Computed values

GGA-PBE predicts that hexagonal Al$_{9}$Fe$_{2}$Ba (space group P6/mmm) has a unit cell dimension a of 7.998 Å and a c of 3.942 Å. Experimentally, Al9Fe2Ba (P6/mmm) has a = 8.04 Å.